First-principles data

Task: estimate the r²SCAN+D3(BJ) result for SbGaS$_{2}$Se (Cmc2$_{1}$).
Answer: strong-absorption onset (α = 10 μm⁻¹) 2.319 eV, R at 589 nm 32.35 %, n at 589 nm 3.629, extinction coefficient k at 589 nm 0.174, n at 193 nm 1.586 and extinction coefficient k at 193 nm 1.796

Q: What does LDA give for CoNi7 (Fm-3m) (-1% biaxial strain in the (001) plane)?
A: The average DOS within approximately ±0.2 eV of the Fermi level is 1.517 states/eV per atom, the spin polarization near E$_{F}$ is -79.42 %, the max. atomic spin moment m$_{s}$ is 1.595 μB, the strain energy is 2.138 meV/atom and the ⟨σ$_{∥}$⟩ (tension positive) is -3.538 GPa.

Q: What does PET-MAD-S 1.6 (machine-learned potential) give for chalcopyrite CuAlS2 (I-42d) (+1% biaxial strain in the (001) plane)?
A: The strain energy is 0.991 meV/atom and the ⟨σ$_{∥}$⟩ (tension positive) is 0.873 GPa.

Task: estimate the PBEsol result for InAl$_{3}$BAs$_{5}$ (Cm).
Answer: CBM effective mass 0.39 m₀

Task: estimate the HSE06 result for pyrochlore indium disilicate (under 15 GPa).
Answer: a-axis lattice constant 9.260 Å, theoretical density 6.655 g cm⁻³, average nearest-neighbor distance 1.831 Å, minimum first-shell distance around Si 1.766 Å, largest Si–ligand distance in the first coordination shell 1.766 Å and relative volume change -4.966 %
In experiments on In2Si2O7 (C2/m) at ambient pressure, the density is 5112 kg/m³. In experiments on In2Si2O7 (Fd-3m) at ambient pressure, a = 9.413 Å (powder, X-ray diffraction).

Task: estimate the CAM-B3LYP result for Ho$_{2}$CN$_{2}$O$_{2}$ (P-3m1) (under 20 GPa).
Answer: magnetic moment 1.1 Bohr magnetons per atom

Task: estimate the LDA result for FeO3Tl (R-3, no. 148).
Answer: max. atomic spin moment m$_{s}$ 1.946 μB

Q: What does PET-OMat-S+D3(BJ) (machine-learned potential) give for Bi$_{2}$Sb$_{2}$STe$_{5}$ (R3m)?
A: The lowest zone-center optical phonon frequency (negative if imaginary) is 18.52 1/cm.